Calculated properties

In experiments on ZnO (P63mc), the volume is 11.90 Å³/atom (293 K, diffraction). Calculations on ZnO [Pm-3m] with WC yield a volume of 9.3 Å³/atom.
Calculations on Hf5Os4Co [P4/mmm] (+3% biaxial strain in the (001) plane) with vdW-DF3-opt2 yield a theoretical band gap of 0.00 eV.
With HSE06+BSE, we obtain for CaY2O4 [Fd-3m] (on the lattice of CaLa2O4) a refractive index at 589 nm with excitons of 1.988.
With PET-OMat-S (machine-learned potential), we obtain for BaAgZn2 [R-3m] an elastic constant C44 of 6.67 GPa, a Poisson's ratio (Hill average) of 0.357, a longitudinal speed of sound in a polycrystal of 2.962 km/s, a transverse speed of sound in a polycrystal of 1.398 km/s and an elastic Debye temperature of 157.6 K.
With DFT (r2SCAN), we obtain for BaSrCu3O5 [C2/m] (C2/m order with 80% unlike pairs) a theoretical band gap of 0.00 eV.
With r2SCAN+D3(BJ), we obtain for CaPt2ZnSn [P4/nmm] a volume of 19.8 Å³/atom.
With DFT-PBEsol, we obtain for U2N2Te [I4/mmm] a net moment of 0.80 μB/atom.
Calculations on RbAgF6 [R-3] with DFT-PBEsol yield an energy of formation of -1.39 eV/atom.